First-principles data

Crystal & Space group & Case & Functional & Remark & Result & experiment \\
\hline
orthorhombic Rb$_{2}$MnSe$_{2}$ & Ibam & biaxial ε$_{∥}$ = -1.2%, (100) plane & PBE & - & a-axis length 7.472 Å; unit-cell edge length b 13.73 Å; c 6.617 Å; mass per unit volume 3.756 g/cm³; mean nearest-neighbour distance 2.935 Å; minimum first-shell distance around Mn 2.571 Å & Rb2MnSe2 (Ibam): a = 7.352, b = 13.711, c = 6.574 Å (diffraction, on the paper's own axes) \\
monoclinic Mo$_{4}$S$_{3}$Te$_{5}$ & Cm & -1.2% uniaxial deformation along [010] & rVV10 & - & direction-averaged hole mass m$_{h}$ (harmonic mean) 1.356 mₑ; E$_{strained}$ − E$_{unstrained}$ 1.485 meV/atom; uniaxial tensile stress (negative in compression) -1.659 GPa & - \\
rhombohedral SnGeC$_{12}$ & R3m & - & GFN1-xTB (tight binding) & - & lowest optical phonon frequency at Γ (imaginary shown as negative) 74.46 cm^-1 & - \\
PtSi2C2Sn & Imm2 & - & PBE & doubtful & density of states within about 0.2 eV of the Fermi energy 0.185 states/eV per atom & - \\
trigonal CdAl$_{2}$HfO$_{6}$ & P-3m1 & +3% (0001) biaxial strain, out-of-plane dimension fixed & PBE & - & static dielectric constant ε$_{0}$ 18.5 & - \\
hexagonal TiCo & P-6m2 & - & PBE & - & calculated energy band gap 0.00 eV & TiCo (Pm-3m): band gap 0 eV (a metal, no gap) \\
spinel Y$_{2}$CdS$_{4}$ & Fd-3m & - & PBEsol & - & direction-averaged hole mass m$_{h}$ (harmonic mean) 0.485 mₑ & - \\
cubic Ce$_{2}$CoZrO$_{6}$ & Fm-3m & - & PBE & - & density of states within about 0.2 eV of the Fermi energy 1.457 states/eV per atom; spin polarization around the Fermi energy 99.98 %; maximum local spin moment 1.132 μ_B & - \\
CdGaSe2Br & P2/m & - & PBEsol & - & volume per atom 26.3 Å³/atom & - \\
tetragonal Li$_{6}$HgO$_{4}$ & P4$_{2}$/nmc & - & MACE-MPA-0 (machine-learned potential) & doubtful: the cell is unstable against strain in DFT & K$_{0}$ 75 GPa & - \\
tetragonal Nb$_{2}$SiN & P4/mmm & - & PET-OMAD-S (machine-learned potential) & - & volume per atom 13.7 Å³/atom & - \\
hexagonal MnSe & P6$_{3}$/mmc & - & PBEsol & not the ground state; doubtful & density of states within about 0.2 eV of the Fermi energy 0.799 states/eV per atom; average v$_{F}$ 3.912 10⁵ m/s & - \\
ZrNbF6 & Fm-3m & - & r2SCAN & - & mass per unit volume 3.447 g/cm³; mean nearest-neighbour distance 2.069 Å; a-axis length 8.313 Å; mean Nb-site bond distance (CN = 6) 2.090 Å & - \\
orthorhombic CuF$_{2}$ & Pbca & - & optB88-vdW & - & maximum local spin moment 0.613 μ_B & CuF2 (monoclinic distorted rutile, P21/c): ordered moment 0.75 μB (for Cu, neutron powder diffraction) \\
rhombohedral ScGaN$_{2}$ & R-3m & biaxial ε$_{∥}$ = +0.5%, (0001) plane & PBEsol & - & volume per atom 10.3 Å³/atom & - \\
monoclinic Ti$_{3}$O$_{5}$ & C2/m & biaxial ε$_{∥}$ = +1%, (100) plane & r2SCAN & - & density of states within about 0.4 eV of the Fermi energy 0.393 states/eV per atom; E$_{strained}$ − E$_{unstrained}$ 2.071 meV/atom; mean in-plane normal stress in the tension-positive convention 3.370 GPa & - \\
tetragonal CaCoNiAs$_{2}$ & I-4m2 & - & PBE & - & net spin moment 0.20 μ_B/atom & - \\
tetragonal MnFeAs & P4/nmm & under uniaxial strain of +3% in the [110] direction, other dimensions fixed & PET-OMat-S (machine-learned potential) & - & E$_{strained}$ − E$_{unstrained}$ 6.527 meV/atom; uniaxial tensile stress (negative in compression) 4.882 GPa & - \\
NaMgF3 & Cmcm & started as Cmc21 & PET-MAD-S 1.6 (machine-learned potential) & - & arithmetic mean of the Voigt and Reuss shear moduli 38.43 GPa; Hill-averaged Young's modulus 97.99 GPa; relative total energy (Pnma phase taken as zero) 27.32 meV/atom; Poisson's ratio (Voigt–Reuss–Hill average) 0.275; longitudinal wave speed c$_{L}$ in a polycrystal 6.232 km/s; shear sound speed (polycrystalline) 3.471 km/s & NaMgF3 (Pnma): shear modulus 46.7 GPa (single crystal, Brillouin spectroscopy) \\
orthorhombic MgZrO$_{3}$ & Amm2 & - & rigid-ion Morse (force field) & doubtful: it relaxed to a cell whose proportions differ from the given one's by over 8%; without LO-TO splitting & highest Γ-point phonon frequency 950 cm^-1 & - \\
monoclinic HfZr$_{3}$O$_{8}$ & Pm & biaxial ε$_{∥}$ = -1.2%, (001) plane & MACE-MPA-0+D3(BJ) (machine-learned potential) & - & E$_{strained}$ − E$_{unstrained}$ 2.993 meV/atom; mean in-plane normal stress in the tension-positive convention -3.359 GPa & - \\
SnSc$_{2}$Te$_{4}$ & - & atomically thin sheet & PBE & - & E$_{vac}$ − E$_{CBM}$ 4.51 eV & - \\
cubic In$_{4}$PN$_{3}$ & P-43m & - & MACE-MPA-0 (machine-learned potential) & - & volume per atom 18.0 Å³/atom & - \\
InGaPSb & Pm & +1.5% biaxial strain in the (001) plane & PBE & - & a-axis length 7.194 Å; unit-cell edge length b 4.334 Å; c 7.367 Å; mass per unit volume 4.876 g/cm³; mean nearest-neighbour distance 2.553 Å; minimum first-shell distance around Ga 2.432 Å & - \\